Computed values

Calculations on Rb2Na2TiTe4 (C222) with HISS yield a calculated band gap of 2.27 eV.
Calculations on ordered Ba0.5Sr0.5SO4 (R-3) (under 15 GPa) with PBEsol0+SOC yield a calculated band gap of 9.57 eV.
Calculations on Mg4ZnS2Te3 (Imm2) with r²SCAN+D4 yield a calculated band gap of 2.34 eV.
With ωB97X, we obtain for rhombohedral BaTiO3 (uniaxially strained by -0.8% along [1-100]) a calculated band gap of 8.65 eV. Experimentally, unstrained BaTiO3 (perovskite, P4mm) has a band gap of 3.3 eV (approximate).
With HISS, we obtain for Ge2 Ti2 V1 Zr1 (P4mm) a calculated band gap of 0.00 eV.
With DFT-HSE06, we obtain for Sn1 Ti3 (P4/mmm) a calculated band gap of 0.00 eV.
With AM05, we obtain for Ba1 Ca1 Pd1 Sr2 (P4/mmm) a calculated band gap of 0.00 eV.
Calculations on Ti1 Zr2 (I4/mmm) with optB86b-vdW yield a calculated band gap of 0.00 eV.
With r²SCAN0, we obtain for Ga2 Mg1 O4 (Cmcm) (with the lattice vectors of MgAl2O4) a calculated band gap of 7.34 eV.
Calculations on wurtzite ZnTe (P63mc) (+1.12% shear strain between [0001] and [1-100]) with LAK yield a calculated band gap of 2.08 eV. In the lab, ZnTe (P63mc) shows a band gap of 2.3 eV (nanostructure, micro-photoluminescence of single nanowires at room temperature).
With rSCAN, we obtain for AgIn3As2S2 (P-4m2) a calculated band gap of 0.16 eV.
Calculations on Pb5Ge4Si3 (P3m1) with DFT-HSE06 yield a calculated band gap of 0.00 eV.
Calculations on CdI2-type SiS2 (P-3m1) with HSE06+D3 yield a calculated band gap of 2.27 eV.
Calculations on Lu2 Nb1 O8 P1 (P-42m) with DD-RSH-CAM yield a calculated band gap of 6.41 eV.
Calculations on In5P2As3 (Cm) (at 6 GPa) with DFT-HSE06 yield a calculated band gap of 1.24 eV. In the lab, In5P2As3 (alloy, F-43m) shows a band gap of 0.79 eV (film, 77 K, photoluminescence).
Calculations on O2 Te1 (Ima2) with ωB97X yield a calculated band gap of 8.29 eV. When O2 Te1 (amorphous) is measured, the optical gap is 3.44 eV.
With HISS+SOC, we obtain for Al1 Na1 O6 Pb2 (R3) a calculated band gap of 2.71 eV.
Calculations on Ga2AlN3 (C2221) with evGW0@PBEsol yield a calculated band gap of 3.92 eV. Experimentally, Ga2AlN3 (alloy, P63mc) has a band gap of 4.09 eV (film, photoluminescence peak).
With WC, we obtain for CaSn2 (P-3m1) (+3% uniaxial strain along [11-20]) a calculated band gap of 0.00 eV.
Calculations on Cd1 Hg1 Mg1 Se1 Te2 (P1) with DFT-HSE06 yield a calculated band gap of 1.40 eV.
Calculations on Na2 S4 Sn1 Sr1 (I-42m) with QSGW yield a calculated band gap of 4.23 eV. Measurements on Na2 S4 Sn1 Sr1 (trigonal, R3c) find a band gap of 3.12 eV.
Calculations on Ca1 Cu1 La1 Ni1 (Amm2) (uniaxially strained by -4.5% along [001]) with DFT-r2SCAN yield a calculated band gap of 0.00 eV.
With SG4, we obtain for Y10PN (P2/m) a calculated band gap of 0.00 eV.
With DD-r²SCANH, we obtain for Al4 O7 Sr1 (C2/c) a calculated band gap of 7.75 eV. Measurements on Al4 O7 Sr1 (C2/c) find an optical gap of 5.11 eV (powder, doped with 15% Dy3+, combustion synthesis, UV absorption).